BaSF [P4/nmm] was studied in r²SCAN, where its theoretical bandgap energy equals 0.00 eV. As measured, BaSF (C2/m) has a band gap of 2.7 eV (optical reflectance).

Within HSE06+D3, Na2PtTe2 [Immm] is found to have a theoretical bandgap energy of 1.36 eV.

zinc blende AlN was studied in DD-r2SCANH, where its theoretical bandgap energy equals 5.59 eV. Measurements on it find a band gap of 5.34 eV (zincblende).

double perovskite Sr2AlTaO6 [Fm-3m] was studied in HSE06, where its theoretical bandgap energy equals 5.23 eV.

Within r2SCAN+rVV10, Cu2HgSnTe4 [I-4] is found to have a theoretical bandgap energy of 0.00 eV.

Within HSE06, zinc blende TiC [F-43m] is found to have a theoretical bandgap energy of 1.11 eV.

Within r2SCANh, SrAl13Bi3Sb10Te [P3m1] is found to have a theoretical bandgap energy of 1.35 eV.

Within HSE06, Cd2OSe [I-42d] is found to have a theoretical bandgap energy of 0.84 eV.

Within r²SCAN, CuInHfS3 [Cmcm] is found to have a theoretical bandgap energy of 0.97 eV.

B3AsSe2 [R3m] was studied in HSE06, where its theoretical bandgap energy equals 1.73 eV.

Within r2SCAN+rVV10, Na2TlBi [Fm-3m] (remark: without spin-orbit coupling) is found to have a theoretical bandgap energy of 0.35 eV.

Nb2V2C3 [C2/m] was studied in r²SCAN, where its theoretical bandgap energy equals 0.00 eV.